Simulation summary

Ge (P43212), (100) surface, 14.8 Å film, hydrogen-capped by PBEsol → electron affinity χ 3.99 eV
Cd5SSe4 (I-4, #82) by HSE06 → mean atomic volume 28.2 Å³ per atom
Mg3IrCu (100) (Cmcm, #63), 6.7 Å slab by HSE06 (remark: doubtful: it includes the strain energy of another functional's geometry) → surface energy per unit area 1.18 J/m^2
Bi2Sb4SeTe8 (Cm) by rVV10 → mean atomic volume 34.2 Å³ per atom
Mg4BiSbP2O12 (Amm2, #38) by MACE-MPA-0 (machine-learned potential) → polycrystalline shear modulus in the Voigt-Reuss-Hill approximation 38.16 GPa, E_VRH 99.16 GPa, maximum phonon frequency at Γ (simulation cell) 1089 cm-1, formation energy referenced to the Cmcm phases of Mg2BiPO6 and Mg2SbPO6 -2.169 meV per atom, VRH Poisson's ratio 0.299, longitudinal sound velocity vl (polycrystalline) 5.460 km s⁻¹
PtPd4Cu4 (I4/mmm), (001) surface, 7.4 Å film by rev-vdW-DF2 (remark: doubtful: it includes the strain energy of another functional's geometry) → surface energy per unit area 1.86 J/m^2
SrAu4ZnIn (I-4m2, #119), V_In^0 center, 28-atom supercell by r2SCAN → mean radial shift ⟨Δr⟩ of the defect's first neighbours (negative if inward) -0.193 angstrom, displacement d_max of the most displaced host atom 0.871 angstrom
CdZn3Se4 (Cm, #8), Al_Zn center (site 1 of 3), 1 out of 12 by r²SCAN+D4 → ΔE_sub 1.13 eV
Ba3As2P (P-62m, #189), O_i^0 center, relative to the pure elements, supercell of 36 atoms by optB88-vdW (remark: doubtful: it includes the strain energy of another functional's geometry) → E_f -3.55 eV
wurtz-kesterite Li2ZnSnS4 by HSE06 → calculated widest gap in the density of states around EF 3.417 eV, calculated occupied-unoccupied gap 3.417 eV; vs experimental value: band gap 2.87 eV (powder, diffuse reflectance)
Zr3PdCu2Al3 (P31m, #157), Cu_Al^0 center, relative to the pure elements, supercell of 27 atoms by HSE06 (remark: doubtful: it includes the strain energy of another functional's geometry) → E_f 1.48 eV
Co2NiCu3 (P3m1, #156) by PET-OMat-S (machine-learned potential) → C44 53.49 GPa, VRH Poisson's ratio 0.323
alpha-titanium by r2SCAN → a-axis length 2.936 angstrom, unit-cell edge length c 4.637 angstrom, ρ_calc 4.593 g/cm3, average nearest-neighbor distance 2.872 angstrom, minimum atomic pair distance r_min 2.872 angstrom; vs experimental value: a = 2.957 Å (experimental value quoted from Vohra and Spencer), density 4.5 g/cm³ (α, hexagonal)
Ba2LaRuO6 (R-3, #148), La_Ba^0 center, 30-atom supercell by HSE12s (remark: not the ground state) → calculated occupied-unoccupied gap 0.455 eV, total magnetic moment per cell 8 Bohr magnetons, maximum local spin moment 1.993 Bohr magnetons
caesium bismuth bromide perovskite, S_Br center (next to 2 Bi), 1 out of 18 by N12 → total magnetic moment per cell 1 Bohr magnetons, maximum local spin moment 0.203 Bohr magnetons
Hf3NbAl8 (Cm, #8) by r2SCAN → a-axis length 9.038 angstrom, b 5.218 angstrom, unit-cell edge length c 9.045 angstrom
LiZnCl3 (Cmc21, #36), Cu_Zn center, 1 out of 6 by r²SCAN+D3(BJ) → total magnetic moment per cell 1 Bohr magnetons, maximum local spin moment 0.598 Bohr magnetons
Ta7GeCo4 (Immm, #71), dopants close together by HSE06 (remark: doubtful: the average over energy may be far from the value at the Fermi level itself, and can even change the other way) → N(E) within ~0.4 eV of EF 0.605 states/eV per atom
Y6Si2SbTe3 (P-1, #2), Ge_Si center, 1 out of 6 by PBEsol → N(E) within ~0.4 eV of EF 0.248 states/eV per atom
Mg2Sc2Ir4B (I4/mmm), (101) surface, 14.0 Å film by HSE06 (remark: doubtful: it includes the strain energy of another functional's geometry) → surface energy per unit area 1.69 J/m^2
FePt2Ni (P4/mmm, #123), In_Ni center, 1 out of 8 by HSE06 → N(E) within ~0.4 eV of EF 0.295 states/eV per atom, near-EF spin polarization -39.80 %, maximum local spin moment 3.731 Bohr magnetons
La2HFCl4 (C2/m, #12) by DD-r²SCANH+SOC → calculated Eg 7.07 eV
CePd2Al3In5 (Cm, #8) by rVV10 → N(E) within ~0.4 eV of EF 0.660 states/eV per atom, near-EF spin polarization 45.67 %, maximum local spin moment 0.913 Bohr magnetons
LaMn2BSi2 (P4/mmm), neutral La vacancy, 24-atom cell by LDA → N(E) within ~0.4 eV of EF 0.599 states/eV per atom, near-EF spin polarization -23.34 %, total magnetic moment per cell 8.178 Bohr magnetons, maximum local spin moment 1.255 Bohr magnetons